First-principles data

## GeI2 [#166], free-standing 2D crystal, layer count 1
rev-vdW-DF2 results
IP: 6.04 eV

## PbSnBr6 [R3], sheet, 2 layers
PBE+D3(BJ) results
remark: doubtful
IP: 6.96 eV

## ZnSiN2 [#160], (11-20) surface plane, film 4.6 angstroms in thickness
PBEsol+D3(BJ) results
IP: 5.61 eV

## zinc-blende ZnSe [F-43m], (110) surface, 6.0 Å film
BLYP+D3(BJ) results
IP: 5.43 eV
measured: ionisation energy = 6.82 eV ((110) face)

## Mg4CdS5 [I-4m2], (100) surface, 6.0 Å film
r²SCAN+rVV10 results
IP: 6.24 eV

## PAsO4, sheet
HSE06@PBE results
IP: 9.97 eV

## Ga3Al2NP4 [#160], (11-20) surface plane, film 7.5 angstroms in thickness
DFT-PBEsol results
IP: 5.62 eV

## In2TeSe [R3m], sheet, 2 layers
r²SCAN+D3(BJ) results
remark: doubtful
IP: 5.84 eV

## zinc-blende InSb [F-43m], (110) surface, 4.7 Å film
BLYP results
IP: 4.54 eV
measured: ionisation energy = 4.77 eV (single crystal, (110) face, photoelectric threshold)

## beta-GaS [#194], free-standing 2D crystal, 3 layers thick
HSE06@PBE results
IP: 6.28 eV
measured: GaS (P63/mmc): ionisation energy = 6.5 eV (ultraviolet photoemission in ultrahigh vacuum)

## galena (PbS), (001) surface plane, film 18.0 angstroms in thickness
DFT-r2SCAN results
IP: 4.65 eV
measured: PbS (Fm-3m): ionisation energy = 5 eV (photoemission threshold)

## AlN [F-43m], (110) surface, 6.2 Å film
r²SCAN+D3(BJ) results
IP: 5.91 eV
measured: AlN (P63mc): ionisation energy = 9.5 eV (air-exposed epitaxial film, unchanged after sputter and anneal, synchrotron ARUPS)